Calculated properties

Within WC, neutral Li at an interstitial site in Ge₆STe₅ (space group P1) (24-atom supercell, referenced to the pure elements) (remark: doubtful: it includes the strain energy of another functional's geometry) is found to have an E_f of -0.37 eV.
Within HSE, a neutral Mo vacancy in Ta2Mo (space group I4/mmm) (27-atom cell, Ta-rich) (remark: doubtful: it includes the strain energy of another functional's geometry) is found to have an E_f of 2.50 eV.
TeSe₃O₈ (space group Pm) was studied in r²SCAN+D3(BJ), where its atomic volume equals 14.2 Å3/atom.
I on the Te site in 1T-HfTe₂ (1-in-18 replacement) was studied in optB88-vdW (remark: doubtful: it includes the strain energy of another functional's geometry), where its energy of substitution equals -0.75 eV.
Within r²SCAN, MgHfAs2 (space group R3m) is found to have a density of states N(E) averaged over approximately E_F ± 0.4 eV of 0.200 states/eV per atom.
Si on the As site in RaCd₂As₂ (space group P3̄m1) (x_Si = 16.7%) was studied in HSE, where its calculated widest gap in the density of states around E_F equals 0.487 eV and its calculated ε(lowest unoccupied) − ε(highest occupied) equals 0.000 eV.
Within HSE, Ni on the Ag site (site 3 of 5) in Ag₅In₃ (space group P3m1) (1-in-20 replacement) is found to have a density of states N(E) averaged over approximately E_F ± 0.4 eV of 0.312 states/eV per atom.
Sc₂PdAg (space group Fm3̄m) was studied in rev-vdW-DF2 (remark: doubtful: it includes the strain energy of another functional's geometry), where its formation energy equals -0.59 eV/atom.
Within r²SCAN, neutral antisite Ge on the Mg sublattice (next to 8 Au and 6 Mg) in Mg₄Au₃Ge (space group P4/mmm) (32-atom simulation cell) (remark: doubtful) is found to have a density of states N(E) averaged over approximately E_F ± 0.4 eV of 0.264 states/eV per atom.
V₅Au(100) surface (space group Cmmm) (4.4 Å thin film) was studied in mBEEF, where its calculated bandgap energy equals 0.00 eV.
A neutral Ni vacancy in NiAu7 (space group Fm-3m) (32-atom cell) was studied in r²SCAN (remark: doubtful: the average over energy may be far from the value at the Fermi level itself, and can even change the other way), where its density of states N(E) averaged over approximately E_F ± 0.4 eV equals 0.476 states/eV per atom.
MnPtCo₂Ni₄B₈ (space group Cm) was studied in r²SCAN, where its calculated bandgap energy equals 0.00 eV.
Within HSEsol, a (001) thin film of LaRuSn (approximately 10 Å thick, indexed in the ordered unit cell, with Y on the outermost La sites) is found to have an E_vac − E_F of 3.33 eV.
Within GGA-PBEsol, Ti₂TaCo₃ (space group P4/mmm) is found to have a cell length a of 2.877 angstrom and a cell parameter along the c axis of 9.355 angstrom.
Within rVV10, a 2D sheet of ZrReSe₄ (space group C2/m) (1L) (remark: doubtful: the cells may differ in a second way, such as a distortion that only some of them made, so their differences needn't come from the stated change) is found to have a density of states N(E) averaged over approximately E_F ± 0.2 eV of 0.557 states/eV per atom.
Bi on the Se site (site 2 of 3) in WMo₂S₃Se₃ (space group P3m1) (1-in-12 replacement) was studied in rVV10 (remark: doubtful: the moment doesn't fit the electron count, so bands are partly filled on this k-mesh), where its total spin moment per cell equals 0.746 μ_B and its maximum spin magnetic moment on a single atom equals 0.098 μ_B.
Within GGA-PBEsol, La₃FeAl₃Si₂(101̄0) surface (space group P6̄2m) (12.2 Å thin film) is found to have an E_vac − E_F of 2.98 eV.
ZrV₂Ga₄ (space group I4/mmm) was studied in PET-OMat-S (machine-learned potential), where its c44 equals 75.79 GPa, its ν_H equals 0.221, its speed of sound (longitudinal, polycrystalline) equals 5.738 km s⁻¹, its S-wave velocity of the polycrystalline material equals 3.434 km s⁻¹ and its Θ_D (elastic) equals 451.7 K.
Within r²SCAN+rVV10, Se on the Cl site (6-fold site) in RbCl₂ (space group I4/mmm) (1-in-20 replacement) is found to have a calculated widest gap in the density of states around E_F of 1.650 eV.
As measured, MnRhP (Fe2P type, P-62m) has a saturation moment per atom of 1 μB. MnRhP (space group Pnma) was studied in r²SCAN, where its net spin moment equals 1.10 μ_B/atom.
Experiment gives Cr2As (P4/nmm) an ordered moment of 0.4 μB (for Cr, neutron diffraction). Within r²SCAN, Cr₂As (space group P4/nmm) is found to have a density of states N(E) averaged over approximately E_F ± 0.2 eV of 0.994 states/eV per atom, a spin polarization ratio near the Fermi energy of 62.51 % and a maximum spin magnetic moment on a single atom of 3.519 μ_B.
Within SevenNet-0 (machine-learned potential), a neutral Cl monovacancy in K₃ScCl₆ (space group R3̄) (30-atom supercell, referenced to the pure elements) is found to have an E_f of 2.35 eV.
Within r²SCAN+rVV10, ZrNiBi(110) surface (space group F4̄3m) (4.4 Å thin film) is found to have a density of states N(E) averaged over approximately E_F ± 0.2 eV of 1.558 states/eV per atom.
Within PBEsol+DMFT, a neutral Co vacancy in TbCoC (space group P42/mmc) (24-atom cell) is found to have a maximum long-time d-shell magnetic moment in the paramagnetic phase of 0.832 μ_B and an instantaneous d-shell moment (maximum over sites) of 1.606 μ_B.
Within r²SCAN+SOC, YbAu₂Si₂(100) surface (space group I4/mmm) (10.6 Å thin film) (remark: doubtful) is found to have a density of states N(E) averaged over approximately E_F ± 0.2 eV of 2.249 states/eV per atom.
Within r²SCAN, YNiAl₄Ge₂(112̄0) surface (space group R3̄m) (4.1 Å thin film) is found to have a mean nearest-neighbour distance of 2.445 angstrom, an extent of the slab's atomic coordinates along the surface normal of 2.559 angstrom and a minimum distance between any two atoms of 2.309 angstrom.
Within r²SCAN, Si on the In site in 2H-InAs (1-in-18 replacement) is found to have a cell length a of 4.311 angstrom, a cell parameter along the c axis of 7.018 angstrom, a ⟨d⟩ from the doped site to its 4 NNs of 2.426 angstrom and a per-atom volume change ΔV/V_0 of -0.837 %.
Within HSE, neutral antisite Ga on the In sublattice (site 2 of 2) in ordered In₀.₃₇₅Ga₀.₆₂₅As (space group Fmm2) (32-atom simulation cell) is found to have a calculated widest gap in the density of states around E_F of 0.785 eV and a calculated ε(lowest unoccupied) − ε(highest occupied) of 0.785 eV.
MnCo₄ (space group I4/m) was studied in BEEF-vdW (remark: doubtful: it includes the strain energy of another functional's geometry), where its formation energy equals 0.07 eV/atom.
A neutral Ta interstitial in Cs₂TaF₂Br₄ (space group C2/m) (36-atom simulation cell) was studied in vdW-DF2, where its density of states N(E) averaged over approximately E_F ± 0.4 eV equals 0.304 states/eV per atom.
The (11-20) surface of LuAuSi (space group P-6m2) (6.4 Å film) was studied in GGA-PBEsol (remark: doubtful), where its density of states N(E) averaged over approximately E_F ± 0.2 eV equals 0.407 states/eV per atom.
CaMg2Al2N4 (space group Cm) was studied in MS2, where its lowest photon energy hν with α ≥ 10 μm⁻¹ equals 3.818 eV, its reflectance R at λ = 589 nm equals 16.11 %, its RI at 589 nm equals 2.341, its Im(ñ) at 589 nm equals 0.000, its RI at 193 nm equals 2.027 and its Im(ñ) at 193 nm equals 1.185.